Calculations on 3R-silver gallium oxide with rVV10 yield a bulk modulus of 137 GPa. When it is measured, the bulk modulus is 172 GPa (delafossite, powder, high-pressure X-ray diffraction).
Calculations on α-dibismuth trimolybdenum dodecaoxide with LAK (remark: it relaxed far from the starting structure) yield a formation energy of -2.00 eV/atom.
With PBE0, we obtain for L12 ZrRh3 [Pm-3m] an elastic constant C33 of 377 GPa, an elastic constant C44 of 166 GPa and an elastic constant C66 of 166 GPa.
With r2SCANh, we obtain for KEuGeS4 [P21] a formation energy of -1.31 eV/atom.
Calculations on cubic BaSrTi₂O₆ (BST50) [Fm3̄m] with vdW-DF3-opt2 yield a volume of 12.3 Å³/atom.
Calculations on B33 NiZr [Cmcm] with r²SCAN yield a formation energy of -0.46 eV/atom. As measured, NiZr (Cmcm) has a formation enthalpy of -101 kJ/mol (give or take 0.016, by direct synthesis calorimetry).
Calculations on hexagonal BaSn₅ [P6/mmm] with optB86b-vdW yield a lattice constant a of 5.408 Å and a lattice constant c of 7.066 Å. Measurements on it find a = 5.368, c = 7.097 Å (hexagonal, AlB2-derived variant, 300 K, powder x-ray diffraction with Si internal standard).
With PBE0, we obtain for AlB2-type chromium diboride a bulk modulus of 244 GPa. In experiments on it, the bulk modulus is 230 GPa (powder, high-pressure X-ray diffraction).
Calculations on nickel(II) orthosilicate spinel with BLYP (remark: in its own antiferromagnetic order) yield a magnetic moment of 0.00 μB/atom.
With revPBE+D3, we obtain for orthorhombic cesium lead tribromide a formation energy of -1.32 eV/atom.
Calculations on rhombohedral Ni₃TeO₆ (nickel orthotellurate) [R3] with optB86b-vdW yield a theoretical least direct gap of 0.38 eV. Experiment gives it a band gap of 2.6 eV (single crystal, optical transmittance).
Calculations on U3Si [I4/mcm] with HSE06, corrected for spin-orbit coupling yield a formation energy of -0.38 eV/atom. Experiment gives it a formation enthalpy of -100 kJ/mol (fluorine bomb calorimetry).
With B3LYP, we obtain for orthorhombic B₃CsGeO₇ [Pna2₁] a lattice constant a of 9.681 Å, a lattice constant b of 10.383 Å and a lattice constant c of 7.084 Å. In the lab, B3CsGeO7 (Pna21) shows a = 9.542, b = 9.823, c = 7.009 Å (293 K, diffraction, on the paper's own axes).
Calculations on neodymium orthoferrite (NdFeO₃) with B3LYP yield a formation energy of -2.77 eV/atom. In the lab, it shows a formation enthalpy of -1362 kJ/mol, or -2.824 eV/atom (298.15 K).
With BLYP, we obtain for pyrite-type RhSe2 [Pa-3] a magnetic moment of 0.00 μB/atom.
With r2SCAN with spin-orbit coupling, by independent particles and with the shift to HSE06's gap, we obtain for rock-salt barium monoxide [Fm3̄m] (geometry optimized with r2SCAN) an electronic permittivity of 3.68. Experimentally, it has an electronic permittivity of 3.8 (rock-salt).
Calculations on monoclinic CdGe₂Na₂S₆ [Cc] with rev-vdW-DF2 yield a lattice constant a of 7.270 Å, a lattice constant b of 12.693 Å, a lattice constant c of 11.624 Å and a cell angle β of 98.48 degrees.
With r2SCAN+rVV10, we obtain for SrGeO3 [Pm-3m] a formation energy of -2.53 eV/atom.
With PBE0, we obtain for orthorhombic BaEr₂O₅Zn [Pnma] a lattice constant a of 12.219 Å, a lattice constant b of 5.657 Å and a lattice constant c of 7.015 Å. Measurements on it find a = 7.045, b = 12.298, c = 5.694 Å (orthorhombic green phase (BaY2CuO5 type), (Pbnm setting, x-ray powder Rietveld refinement, on the paper's own axes).
Calculations on beta-caesium sulphate with r2SCAN+D3 yield a volume of 19.9 Å³/atom. In the lab, it shows a volume of 20.00 Å³/atom (diffraction).
Calculations on NaBa2Cu3S5 [C2/m] (on the r2SCAN structure) with PBE0 yield a theoretical least direct gap of 2.78 eV.
Calculations on rhombohedral BiFeO3 [R3c] with revPBE (remark: in its own antiferromagnetic order) yield a magnetic moment of 0.00 μB/atom. In experiments on BiFeO3 (perovskite), the saturation moment per atom is 0.01 μB (in a saturating field, 5 K, weak ferromagnetism of canted antiferromagnet, epitaxial film, SQUID magnetometry).
Calculations on stibnite antimony(III) sulfide [Pnma] with RPBE (remark: it relaxed far from the starting structure) yield a formation energy of -0.23 eV/atom. Experiment gives it a formation enthalpy of -36 kcal/mol, or -0.312 eV/atom (298 K).
Calculations on cubic As₂Br₃Cd₄ [Pa3̄] with BEEF-vdW yield a theoretical least direct gap of 0.96 eV.